Simulation summary

V2Pd intermetallic (space group P4/nmm, #129) / PET-OMat-S (machine-learned potential) / mean atomic volume: 14.1 Å^3/atom
AgGa2Se4 (silver gallium selenide) (space group P-42m, #111), substitutional gold impurity at the silver site, 1/4 substitution / DFT (r2SCAN) / D(E) averaged from about 0.4 eV below to about 0.4 eV above EF: 0.421 states/eV per atom
Co3Si4 (cobalt silicide) (space group C2/m, #12) / DFT (r2SCAN) / formation energy from the elements: -0.22 eV atom⁻¹
MgTa2O6 (space group C2/m) / hybrid DFT (HSE06) (remark: doubtful) / hole effective mass (harmonic mean over directions): 2.400 m_e
SnO2 (tin oxide) (space group P63/mmc, #194) / MS2 (remark: doubtful) / hole effective mass (harmonic mean over directions): 3.658 m_e
In3AlN2P2 (space group Pmm2, #25), neutral vacant indium site (site 2 of 2), cell size N_atoms = 32 / DFT (r2SCAN) / avg. 1NN radial relaxation around the defect (+ outward, − inward): -0.120 Å / maximum host-atom displacement: 0.456 Å
InAlN2 (space group Pna21), (010) surface, 10.0 Å film / HSE12s / computed energy band gap: 2.55 eV; vs expt.: Al0.5In0.5N (alloy, wurtzite, P63mc): optical gap 2.56 eV (film, sputtered on sapphire, degenerate n-type 10^20-10^21 cm-3, Burstein-Moss shifted)
3R β-CuCNS, substitutional cadmium impurity at the copper site, doped with 12.5% cadmium / hybrid DFT (HSE06) / computed widest DOS gap near the Fermi level EF: 2.234 eV / computed E_LUMO − E_HOMO: 0.000 eV; vs expt.: undoped CuCNS (beta, hexagonal (rhombohedral), R3m): band gap 3.6 eV (powder, UV-visible absorption)